{"compound": "Si6ON7", "space_group": "P1, no. 1", "system": "intermediate pair configuration", "method": "DFT (PBE)", "lattice constant a [Å]": 5.722, "lattice constant b [Å]": 7.818, "lattice constant c [Å]": 7.829, "shortest distance between the two O atoms [Å]": 3.100}
{"compound": "α-GeS", "system": "ultrathin sheet, 2-layer-thick film", "measured": "GeS (Pnma): electron affinity 4.11 eV (photoemission ionisation energy minus band gap)", "method": "rev-vdW-DF2", "electron affinity [eV]": 3.7}
{"compound": "Lu3AlO6", "space_group": "R-3", "method": "DFT-LDA", "volume [Å³ per atom]": 12}
{"compound": "ε-GaSe", "system": "ultrathin sheet, 4-layer-thick film", "measured": "bulk GaSe (ε, P-6m2): smallest direct gap 2.13 eV (single crystal, 4.2 K, magneto-optical absorption)", "method": "HSE06@PBE", "calculated smallest direct gap [eV]": 1.826}